First-principles data

YTaO4 [P-4m2] / optB88-vdW / volume 11.5 Å³ per atom [expt.: YTaO4 (P2/c): volume 12.22 Å³/atom (diffraction)]
NbS2Br2, ultrathin sheet / LDA / electron affinity 4.28 eV
ordered Mg0.5Cd0.5Al0.5Ga1.5Se4 [No. 160] / r²SCAN / calculated band gap 1.11 eV
MnAu [C2/m], -1% biaxial strain in the (100) plane / PBEsol / lattice constant a 4.875 Å / lattice constant b 2.904 Å / density 13.58 g/cm³ / mean distance to the nearest neighbour 2.730 Å / shortest distance from Au to its first shell of neighbours 2.730 Å / longest distance from Au to its first shell of neighbours 2.904 Å
Pt3Fe [No. 12] / LDA / density of states within about 0.2 eV of the Fermi level 1.138 states/eV per atom / mean Fermi velocity 3.274 10⁵ m/s / spin polarisation near the Fermi level -27.31 % / largest spin moment on one atom 3.123 μB [expt.: Pt3Fe (phase not stated): ordered moment 3.3 μB (for Fe)]
InAlGaP3 [No. 8] / PET-MAD-S 1.6 (machine-learned potential) / elastic Debye temperature 388.6 K
ordered PdNiSi0.5Ge1.5 [No. 6], ε_biax = -1% in the (001) plane / SevenNet-0 (machine-learned potential) / energy relative to the unstrained cell 1.065 meV/atom / mean in-plane stress, positive in tension -1.172 GPa
YCo5 [No. 191] / AM05 / density of states within about 0.2 eV of the Fermi level 1.596 states/eV per atom / spin polarisation near the Fermi level -76.25 % / largest spin moment on one atom 1.450 μB [expt.: ordered moment 1.77 μB (for Co, polarized neutron diffraction)]